rhombohedral CuBiO₂ (R3̄m) | GGA-PBE | E_form -0.52 eV atom⁻¹
trigonal Mo₂Ru₃ (P3̄m1) | GGA-PBE (remark: doubtful: it includes the strain energy of another functional's geometry) | E_form 0.14 eV atom⁻¹
Li3Al2Bi2 (C2/m), -2.4% biaxial strain in the (100) plane, other dimensions held | GGA-PBEsol | DOS within ~0.2 eV of EF 0.221 states/eV per atom | ⟨σ∥⟩ (tension positive) -1.976 GPa
tetragonal MgSc₂ZrO₆ (P4/mmm) | SevenNet-0+D3(BJ) (machine-learned potential) (remark: without LO-TO splitting) | highest optical phonon frequency at Γ 803 1/cm
L10 NiPt (P4/mmm) | GGA-PBE | c-axis Drude plasma frequency 6.628 eV | orientation-averaged ρλ product 4.992 10⁻¹⁶ Ω m² | ρ0λ within the basal plane 4.974 10⁻¹⁶ Ω m² | bulk resistivity × MFP, c direction 5.028 10⁻¹⁶ Ω m²
hcp copper | GGA-PBE | cell volume per atom 11.9 Å³/atom [experiment: Cu (Fm-3m): volume 11.79 Å³/atom (293 K, diffraction)]
BC2P (P2221) | MACE-MPA-0 (machine-learned potential) (remark: without LO-TO splitting) | highest optical phonon frequency at Γ 647 1/cm
ordered NbS₁.₅Se₀.₅, sheet, isotropic in-plane strain of +2.4% | r²SCAN | DOS within ~0.2 eV of EF 0.746 states/eV per atom | strain energy Es 16.33 meV/atom | mean normal membrane stress (tension positive) 3.176 N/m